First-principles data

At the r²SCAN level, BeZr6Cl12 [P-1] shows a modulus of elasticity in shear of 14 GPa and an E-modulus of 34 GPa.
At the GGA-PBEsol level, PaUTi [P-6m2] shows a modulus of elasticity in shear of 104 GPa and an E-modulus of 246 GPa.
According to r²SCAN, Al6As4O15 [P-1] has a modulus of elasticity in shear of 38 GPa and an E-modulus of 97 GPa.
According to r2SCAN+U, NaCu₃Ti₂O₆ [C2/m] has a modulus of elasticity in shear of 48 GPa and an E-modulus of 128 GPa.
According to r²SCAN, sodium ditungstate (Na₂W₂O₇) [Cmce] has a modulus of elasticity in shear of 29 GPa and an E-modulus of 73 GPa.
At the r²SCAN level, MgCrRhS₄ [Imma] shows a modulus of elasticity in shear of 36 GPa and an E-modulus of 95 GPa.
According to r2SCAN+rVV10, MgAl₃SiP₅ [C222] has a modulus of elasticity in shear of 46 GPa and an E-modulus of 117 GPa.
At the r²SCAN level, Be₆Al₆C₃Se₅S₄ [P1] shows a modulus of elasticity in shear of 63 GPa and an E-modulus of 156 GPa.
At the r2SCAN+rVV10 level, ordered Cd₀.₅Zn₀.₅GeAs₂ [I-4] shows a modulus of elasticity in shear of 37 GPa and an E-modulus of 93 GPa.
According to r²SCAN, Sr₃YO₄ [Pm-3m] has a modulus of elasticity in shear of 69 GPa and an E-modulus of 171 GPa.
According to r²SCAN, Co₈Sn [I4/mmm] has a modulus of elasticity in shear of 84 GPa and an E-modulus of 219 GPa.
According to r²SCAN, AgThNTe [P4/nmm] has a modulus of elasticity in shear of 41 GPa and an E-modulus of 103 GPa.
At the r2SCAN+rVV10 level, AlSiS [R-3m] shows a modulus of elasticity in shear of 27 GPa and an E-modulus of 66 GPa.
According to r2SCAN+rVV10, LiGa₆Si [Imm2] has a modulus of elasticity in shear of 37 GPa and an E-modulus of 91 GPa.
At the r²SCAN level, Na2HgGeS4 [I-42m] shows a modulus of elasticity in shear of 8 GPa and an E-modulus of 21 GPa.
According to r²SCAN, VGe [P213] has a modulus of elasticity in shear of 79 GPa and an E-modulus of 204 GPa.
At the r²SCAN level, zinc-blende CdSe [F-43m] shows a modulus of elasticity in shear of 15 GPa and an E-modulus of 42 GPa. Experiment gives CdSe (F-43m) a Young's modulus of 53 GPa (film, on GaSb (211)B substrate, nanoindentation). Experiment gives CdSe (P63mc) a shear modulus of 15.3 GPa.
At the r²SCAN level, LiZn3 [Pnma] shows a modulus of elasticity in shear of 35 GPa and an E-modulus of 89 GPa.
At the r2SCAN+rVV10 level, theta-copper dialuminide [I4/mcm] shows a modulus of elasticity in shear of 45 GPa and an E-modulus of 119 GPa. Experiment gives it a shear modulus of 41.4 GPa (4.2 K, ultrasonic pulse-echo) and a Young's modulus of 109.9 GPa (theta phase, 4.2 K, pulse-echo-overlap ultrasound).
At the r²SCAN level, Sc4RuGa3 [P4/mmm] shows a modulus of elasticity in shear of 56 GPa and an E-modulus of 141 GPa.
At the r²SCAN level, white tin (tin) shows a modulus of elasticity in shear of 25 GPa and an E-modulus of 66 GPa. Measurements on Sn (I41/amd) find a shear modulus of 18.4 GPa (tetragonal) and a Young's modulus of 55 GPa (body-centred tetragonal).
According to r²SCAN, Sr₄TiTa₃O₁₂ [Im-3m] has a modulus of elasticity in shear of 98 GPa and an E-modulus of 252 GPa.
At the r²SCAN level, Rb3Ca2VMo2O12 [Cc] shows a modulus of elasticity in shear of 23 GPa and an E-modulus of 58 GPa.
According to r2SCAN+rVV10, lanthanum tritelluride (LaTe₃) [Cmcm] has a modulus of elasticity in shear of 24 GPa and an E-modulus of 60 GPa.